DFT-PBEsol gives one Ir adatom on Ir(111) with substitutional Ti at x = 0.25 in the first atomic layer (remark: the same calculation in r2SCAN+rVV10 missed its lab check on metal adatoms; the added element's arrangement is assumed) an adsorption energy from the free atom (negative if bound) of -6.730 eV.

r2SCAN+rVV10 with PBEsol's Born charges and ε∞ gives perovskite SrTiO3 with 1 La for Sr and 1 Al for Ti in 4 formula units (lowest arrangement found, (001) film at -1% biaxial strain, space group P2, pseudocubic axes a ≤ b, single domain at 0 K and fixed strain) (remark: this method missed its lab check; for one orientation of the dopants; omits the quantum motion that keeps real SrTiO3 non-polar) a mean static permittivity of 89.0, a static permittivity normal to the film of 68.6, a static permittivity along a of 70.6, a static permittivity along b of 128 and a static permittivity along c of 68.6.

rev-vdW-DF2//r2SCAN+rVV10 predicts that the reaction Ru(EtCp)2 → C14H17Ru* + H* (by C-H scission; Ru(EtCp)2 = bis(ethylcyclopentadienyl)ruthenium) at a full inhibitor layer of butanethiol (bound by BuSH → C4H9S* + ½ H2; 6.1 per nm²), less one molecule per cell, on clean (0001) surface of cobalt (1.47 nm² supercell) (remark: not checked against measurements) has a reaction energy (from the separated reactants to the adsorbed products) of 0.96 eV.

ωB97M-V//r2SCAN+rVV10 predicts that the etch reaction 1/2 Ga2O3(s) + 3 CH3OH(g) → Ga(OCH3)3(g) + 1.5 H2O(g) of bulk Ga<sub>2</sub>O<sub>3</sub> crystal in C2/m (remark: only r2SCAN+rVV10 has a lab check's verdict) has an overall reaction energy per atom removed of 2.03 eV.

HSE06 on r2SCAN geometries gives an O atom (neighbours Ga at 1.86 Å (which has 3 O), Zn at 2.02 Å (4 O), In at 2.20 Å (6 O), Zn at 2.37 Å (6 O); 3.02 Å from the defect) at an O vacancy (charge +1; the missing O was bonded to 1 Ga and 2 Zn; nearest metals Ga at 1.8 Å, Zn at 2.0 Å, Zn at 2.8 Å, Zn at 3.0 Å and Zn at 3.3 Å) in In-Ga-Zn oxide (amorphous, 2:1:1 metal atomic ratio) (remark: a learned potential made the glass; this form is never the stable one in HSE06) a net s spin on the atom (in its PAW sphere) of 0.005 electrons and a net p spin on the atom (in its PAW sphere) of 0.055 electrons.

optB88-vdW//rev-vdW-DF2 gives the dissociation of CHC* into C2* and H* on N-terminated ε-TaN(10-11) (remark: the same calculation in rev-vdW-DF2 missed its lab check) an activation barrier from the adsorbed reactant of 0.91 eV.

CCSD(T)//ωB97X-D3(BJ) predicts that gaseous TeO2Cl (name: chlorodioxotellurium) has an adiabatic electron affinity of 4.60 eV.

detailed balance with unit sticking on r2SCAN+rVV10//rev-vdW-DF2 predicts that the 1,3-c-C6H8 adsorbate on Cu(111) (chd: 1,3-cyclohexadiene) (remark: the same calculation in rev-vdW-DF2 missed its lab check on binding energies) has a log10 of the desorption rate constant in s⁻¹ (200 °C) of 6.2, a log10 of the desorption rate constant in s⁻¹ (300 °C) of 7.9 and a log10 of the desorption rate constant in s⁻¹ (400 °C) of 9.1.

PW6B95-D3(BJ)//ωB97X-D3(BJ) gives the gas-phase protolysis TaF5 + HCl → TaClF4 + HF (remark: the same calculation in ωB97M-V missed its lab check on activation energies; the saddle lies below the separated products) an activation enthalpy at 298 K (from separated reactants, singlet path) of 19.3 kJ/mol.

LAK on r2SCAN geometries predicts that an O atom (bonded to 1 In, 1 Ga and 1 Zn; to 1 In, 1 Ga and 2 Zn without the defect; 2.58 Å from the defect) at an O vacancy holding one H (charge -1; as H on metal; the missing O was bonded to 3 In and 1 Zn; nearest metals In at 2.1 Å, Zn at 2.3 Å, In at 2.5 Å, In at 2.8 Å and Ga at 3.0 Å) in non-crystalline InGaZnO<sub>4</sub> (remark: such values missed their lab check; a learned potential made the glass; it may ionize in a larger cell; metals trap two of the electrons, and in HSE06 such forms are almost never as stable as charge +1; includes a lasting rearrangement of the glass) has a quadrupole coupling C_Q of ¹⁷O of 4.81 MHz.

DFT-HSE06 gives a vacancy–hydrogen defect pair (v<sub>N</sub>–H<sub>i</sub>) in sinoite (Si<sub>2</sub>N<sub>2</sub>O) (charge -1, spin 1/2, about C1 symmetry, nucleus: N with 3 Si at 1.71 to 1.81 Å, 1.81 Å from the atom with the most spin) (remark: this charge is never the stable one) a principal ¹⁴N hyperfine value (smallest in size) of 35.8 MHz, a principal ¹⁴N hyperfine value (middle in size) of 36.1 MHz, a principal ¹⁴N hyperfine value (largest in size) of 42.7 MHz and a core-polarization part of the isotropic ¹⁴N hyperfine coupling of -1.34 MHz.

rev-vdW-DF2 gives Si2H6 adsorbed on Mo(321) (remark: this method missed its lab check; some starts fell apart, so it may be short-lived) an adsorption energy (negative if bound) of -2.76 eV and a formation energy (against SiH4(g) and H2(g)) of -2.65 eV.

r2SCAN-D4//ωB97X-D3(BJ) gives the gas-phase dissociative electron attachment e⁻ + BCl2(OSiMe3) → BCl2⁻ + OSiMe3 (remark: not checked against measurements) a thermochemical threshold energy at 0 K of 5.06 eV.

transition-state theory on ωB97M-V//r2SCAN+rVV10 predicts that the reaction O-H* + Ge2H6 → O-GeH2(GeH3)* + H2 on methylated a-SiO<sub>2</sub> slab modeling SiOCH, bearing 2.8 Si-CH<sub>3</sub> groups and 1.4 OH groups per nm² (cell footprint 1.45 nm², gas pressure set to 10 Pa) (remark: r2SCAN+rVV10 missed its lab check on sticking probabilities; one patch of a glass that a learned potential made; the slab may have a lower form) has a Arrhenius activation energy of the reaction from the adsorbed state (250 °C) of 2.05 eV, a log10 of the rate constant of the reaction from the adsorbed state in s⁻¹ (250 °C) of -7.9, a log10 of the reverse rate constant in s⁻¹ (250 °C) of -9.9 and a log10 of the reaction probability per collision (250 °C) of -19.9.

HISS gives a Si dangling bond (backed by three C) near the interface of SiO2 on the polar faces of 4H-SiC (0.8 Å into the 4H-SiC from interface 1, the Si face, (0001), of 4H-SiC against SiO2, total charge 0, reaction: Si-H + H2O → Si-OH + H2) (remark: one path at one site in one model; not checked against measurements) a forward barrier of 2.19 eV, a reverse barrier of 2.20 eV and a reaction energy (final less initial state) of -0.01 eV.

ωB97M-V/SMD//B3LYP-D4 with no outer waters predicts that the aqueous conversion of [Bi(HO2)2(H2O)4]⁺ (roughly octahedral, singlet, ligand bound by 2 O, protonated at O ×2) to [Bi(HO2)2(H2O)3]⁺ (square pyramidal, singlet, ligand bound by 2 O, protonated at O ×2) (balanced by liquid water; ligand, in any protonation state: peroxide) (remark: not checked against measurements) has a standard Gibbs energy change at 25 °C of -2.1 kJ/mol.

DFT-r2SCAN predicts that interstitial C in monoclinic HfO2 in P21/c (charge +4) (remark: such values missed their lab check) has an initial-state O 1s binding-energy shift from the perfect crystal (one atom 1.4 Å from the defect's centre, the 4th highest in value of 4 sorts there) of 2.31 eV, an initial-state O 1s binding-energy shift from the perfect crystal (one atom 1.4 Å from the defect's centre, the 3rd highest in value of 4 sorts there) of 2.37 eV, an initial-state O 1s binding-energy shift from the perfect crystal (one atom 1.4 Å from the defect's centre, the 2nd highest in value of 4 sorts there) of 2.55 eV, an initial-state O 1s binding-energy shift from the perfect crystal (one atom 1.4 Å from the defect's centre, the highest in value of 4 sorts there) of 2.68 eV, an initial-state O 1s binding-energy shift from the perfect crystal (one atom 2.9 Å from the defect's centre, the 3rd highest in value of 3 sorts there) of 0.59 eV and an initial-state O 1s binding-energy shift from the perfect crystal (one atom 2.9 Å from the defect's centre, the 2nd highest in value of 3 sorts there) of 0.69 eV.

DFT-HSE06 gives a substitutional fluorine impurity (F_O) in amorphous In-Ga-Zn-O of composition In:Ga:Zn = 2:1:2 (first shell of the O site before the defect is introduced: Zn at 1.97 Å, In at 2.04 and 2.09 Å) (remark: a learned potential made the glass; not checked against measurements; one site in one model) a transition level below conduction band (+1/-1) of -1.47 eV.

Experiment gives NiP (Pbca) a volume of 12.72 Å³/atom (diffraction). rev-vdW-DF2 gives orthorhombic NiP in Pbca a volume of 13 Å³ per atom.

HISS predicts that H interstitial near the Ge(001) interface with GeO<sub>2</sub> (d = 6.3 Å into Ge from interface 1, 2-fold Ge coordination for q = +1, 1-fold for q = -1) (remark: one site in one model; a metastable level in HSE06; its depth differs with its charge; the same calculation in HSE06 missed its lab check) has a transition level above valence band of Ge (0/-1) of 0.28 eV.

ωB97M-V//ωB97X-D3(BJ) predicts that the gas-phase dissociation CrBr3⁺ → CrBr2 + Br⁺ (remark: not checked against measurements; unsure, as CCSD(T) disagrees; a ground state's spin is unsure; spin-contaminated) has a dissociation energy at 0 K of 3.75 eV.

HSE06 (relaxed in HSE06) predicts that a substitutional chlorine impurity (Cl_O) in amorphous In-Ga-Zn-O of composition In:Ga:Zn = 2:3:1 (site: O, original neighbors: Ga 1.88 Å, Ga 2.02 Å, Zn 2.12 Å, In 2.22 Å) (remark: a learned potential made the glass; not checked against measurements; one site in one model) has a transition level below conduction band (+1/-1) of -0.54 eV.

PBE0-D3(BJ)//ωB97X-D3(BJ) predicts that the ligand-exchange pathway from MoO<sub>2</sub>Cl<sub>2</sub> + Zn(C<sub>2</sub>H<sub>5</sub>)<sub>2</sub> to MoO<sub>2</sub>(C<sub>2</sub>H<sub>5</sub>)Cl + Zn(C<sub>2</sub>H<sub>5</sub>)Cl in the gas phase (remark: not checked against measurements) has a reaction enthalpy at 298 K of -54.7 kJ/mol.

HSE06+D3(BJ)//r2SCAN+rVV10 predicts that an adsorbed tin cluster of 4 atoms on clean AlN(10-10) (no chemical reaction with the support) (remark: the same calculation in r2SCAN+rVV10 missed its lab check; the program warned about an electronic state) has an energy of the heaped or upright form less the flat-lying form of 1.08 eV.

r2SCAN-D4//ωB97X-D3(BJ) gives the product complex of the gas-phase silylation Al(CH3CH(CH3)O)(CH3)2 + Si2H6 → Al(SiH3)(CH3)2 + SiH3OCH(CH3)2 (singlet) (remark: not checked against measurements) an enthalpy at 298 K relative to the separated reactants of -27.2 kJ/mol.

DFT-HSE06 predicts that iron in an interstitial position (Fe<sub>i</sub>) in beta-Si<sub>3</sub>N<sub>4</sub> (charge +1, spin 3/2, about S6 symmetry, nucleus: Si with 4 N at 1.72 to 1.76 Å, 3.47 Å from the atom with the most spin, mean of 6 alike) (remark: the isotropic part lacks core polarization) has a principal ²⁹Si hyperfine value (smallest in size) of 0.20 MHz, a principal ²⁹Si hyperfine value (middle in size) of 1.21 MHz and a principal ²⁹Si hyperfine value (largest in size) of 1.31 MHz.

HSE06 on r2SCAN geometries predicts that a Zn atom (bonded to 4 O; 3.65 Å from the defect) at interstitial H (charge +1; as a hydroxyl; nearest metals In at 2.3 Å, In at 2.6 Å, In at 2.7 Å, In at 2.7 Å and Ga at 3.0 Å) in In-Ga-Zn oxide (amorphous, 2:2:1 metal atomic ratio) (remark: such values missed their lab check; a learned potential made the glass; includes a lasting rearrangement of the glass) has a quadrupole coupling C_Q of ⁶⁷Zn of 29.4 MHz.

PBE0-D3(BJ)//ωB97X-D3(BJ) gives e + IrCl2Br2 → Cl + IrClBr2+ + 2e (dissociative ionization, gas phase) (remark: not checked against measurements; a ground state's spin is unsure) a thermochemical threshold energy at 0 K of 11.46 eV.

LC-ωPBE-D3(BJ)/SMD//B3LYP-D4 gives the aqueous-phase scission of the Si-C linkage by F⁻ in the Si(CH<sub>3</sub>)<sub>3</sub>-CH<sub>3</sub> cluster representing a low-κ organosilicate dielectric (direct mechanism with no adduct intermediate, 3 additional explicit waters, etchant concentration 1 mol/L) (remark: this method missed its lab check) a Gibbs energy of the reactant complex relative to the separated reactants (25 °C) of 30.0 kJ/mol, a Gibbs energy of the transition state relative to the separated reactants (Si-F forms, Si-C breaks and 2 H transfers, 25 °C) of 214.1 kJ/mol and a Gibbs energy of the product complex relative to the separated reactants (25 °C) of 4.8 kJ/mol.

binary-encounter-Bethe (BEB) theory on Hartree-Fock orbitals with an ωB97M-V threshold predicts that gaseous InMe2(CH2SiMe3) (name: dimethyl(trimethylsilylmethyl)indium) (remark: not checked against measurements) has an electron-impact ionization rate coefficient (Maxwellian electrons, kT = 2 eV) of 6.5e-16 m³/s, an electron-impact ionization rate coefficient (Maxwellian electrons, kT = 3 eV) of 5e-15 m³/s, an electron-impact ionization rate coefficient (Maxwellian electrons, kT = 5 eV) of 3.2e-14 m³/s and an electron-impact ionization rate coefficient (Maxwellian electrons, kT = 10 eV) of 1.7e-13 m³/s.

DFT-r2SCAN gives a Zn atom (neighbours O at 1.94, 1.95 and 1.95 Å; nearest metal Zn at 2.74 Å; 2.08 Å from the defect) at an O vacancy (charge +1; the missing O was bonded to 4 Zn; nearest metals Zn at 2.0 Å, Zn at 2.1 Å, Zn at 2.2 Å, Zn at 3.2 Å and Zn at 3.3 Å) in In-Ga-Zn oxide (amorphous, 1:1:4 metal atomic ratio) (remark: a learned potential made the glass; this form is never the stable one in HSE06) a net s spin on the atom (in its PAW sphere) of 0.037 electrons, a net p spin on the atom (in its PAW sphere) of 0.045 electrons and a net d spin on the atom (in its PAW sphere) of 0.009 electrons.

ωB97M-V/SMD//B3LYP-D4 with no outer waters predicts that aqueous [Cu(C3H2O4)(H2O)3] (square pyramidal, doublet, ligand bound by 2 carboxyl O; ligand, in any protonation state: malonate) has an intrinsic atomic orbital charge on Cu of 1.43 e, an intrinsic atomic orbital charge on the malonate ligand of -1.65 e, a mean intrinsic atomic orbital charge per water ligand of 0.07 e, an intrinsic atomic orbital charge on the most positive H of 0.441 e and a spin population on Cu of 0.75.